ordered Mg0.75Cd0.25O (Cmmm) | r²SCAN+D3(BJ)-ATM | calculated energy band gap 3.14 eV
ScYInGa (P4mm) | HSE06 | calculated energy band gap 0.00 eV
3R-WS2 (R3m), -2.4% uniaxial strain along [1-100], other dimensions held | SCAN | calculated energy band gap 1.32 eV [experiment: unstrained WS2 (3R, R3m): optical gap 2.07 eV]
N (P63/mmc), +4.5% uniaxial strain along [11-20], other dimensions held | DD-PBE0 | calculated energy band gap 14.66 eV [experiment: N2 (Pa-3): optical gap 8.5 eV (film, 6 K, VUV absorption)]
W2GaC (Cm) | optB86b-vdW | calculated energy band gap 0.00 eV
ordered ReS0.5Se0.5Te (R3m) | HSE06 | calculated energy band gap 0.00 eV
NiGe (P63/mmc) | HSE06 | calculated energy band gap 0.00 eV
ordered Hf0.75Ti0.25C (Cmmm) | PBEsol+DMFT | calculated energy band gap 0.00 eV
Li2O (Fm-3m), +2.4% uniaxial strain along [110], other dimensions held | PBEsol | calculated energy band gap 4.81 eV [experiment: unstrained Li2O (Fm-3m): band gap 8.0 eV]
AlGa2AsO7 (Cm) | r²SCAN+D3(BJ) | calculated energy band gap 3.86 eV
ordered W0.75Mo0.25S2 (P-6m2) | HSE06 | calculated energy band gap 1.35 eV [experiment: W0.75Mo0.25S2 (alloy, P63/mmc): optical gap 1.9 eV (1 layer, reflectance contrast at room temperature)]
Rb3Al2GaBi3H3 (R3), +3% uniaxial strain along [1-100], other dimensions held | DSH | calculated energy band gap 0.82 eV
Cs2K2BeAs2 (R-3m) | HSE06 | calculated energy band gap 1.34 eV
Nb2Cu (P21/m), on the lattice of V2Cu | PBEsol | calculated energy band gap 0.00 eV
CaNi4GeP2 (P4/mmm) | HSE06 | calculated energy band gap 0.00 eV
Al2SiSe (I-42d) | DD-RSH-CAM | calculated energy band gap 1.78 eV